Calculated properties

tetragonal SiS2, -1.6% biaxial strain in the (100) plane; r2SCAN meta-GGA; theoretical band gap 3.4 eV
Pt1 S2 Sn1 Te2 (P2/m), -3.6% uniaxial strain along [100], other dimensions held; r2SCAN+D3(BJ); average distance from each atom to its closest neighbor 2.530 Å; minimum first-shell distance around Te 2.684 Å; distance from tellurium to the furthest atom in its first coordination sphere 2.847 Å
LaAgTe2 (P-421m); r2SCANh; theoretical band gap 1.8 eV
CaC2-type SrC2, -1.2% biaxial strain in the (110) plane; DFT (PBEsol); atomic volume 18 Å^3/atom [experiment: unstrained SrC2 (I4/mmm): volume = 19.09 Å³/atom (diffraction)]